hexagonal Cu1 Ge1 La3 Se7 (space group P63, no. 173) was studied in PBE+D3, where its lattice parameter a equals 10.643 angstrom and its c lattice constant equals 6.110 angstrom. In experiments on it, a = 10.725 Å (hexagonal).

orthorhombic Cs1 Ho1 Te3 Zn1 (space group Cmcm, no. 63) was studied in HSE06, where its lattice parameter a equals 4.415 angstrom, its b-axis lattice constant equals 17.212 angstrom and its c lattice constant equals 11.662 angstrom. Experimentally, it has a = 4.376, b = 16.721, c = 11.582 Å (153 K, diffraction, on the paper's own axes).

Within r²SCAN, theta-iron carbide is found to have a lattice parameter a of 5.173 angstrom, a b-axis lattice constant of 6.515 angstrom and a c lattice constant of 4.560 angstrom. Experimentally, it has a = 5.084, b = 6.759, c = 4.518 Å (340 K, diffraction, on the paper's own axes).

Within PBE, cubic silicon pyrophosphate (space group Pa-3, no. 205) is found to have a lattice parameter a of 7.741 angstrom. In the lab, SiP2O7 (Pa-3) shows a = 7.475 Å (cubic).

Within HSE06, layered lithium cobalt oxide (space group R-3m, no. 166) is found to have a lattice parameter a of 2.796 angstrom and a c lattice constant of 14.003 angstrom. In the lab, LiCoO2 (R-3m) shows a = 2.818, c = 14.066 Å (diffraction).

MnNi (space group P4/mmm) was studied in RPBE, where its lattice parameter a equals 2.603 angstrom and its c lattice constant equals 3.596 angstrom. When it is measured, a = 2.6, c = 3.55 Å (L1_0, small primitive tetragonal cell).

Within RPBE, orthorhombic Al1 Pd2 (space group Pnma, no. 62) is found to have a lattice parameter a of 5.518 angstrom, a b-axis lattice constant of 4.139 angstrom and a c lattice constant of 7.916 angstrom.

Within revPBE, fcc rhodium is found to have a lattice parameter a of 3.846 angstrom. Experiment gives it a = 3.804 Å (cF4).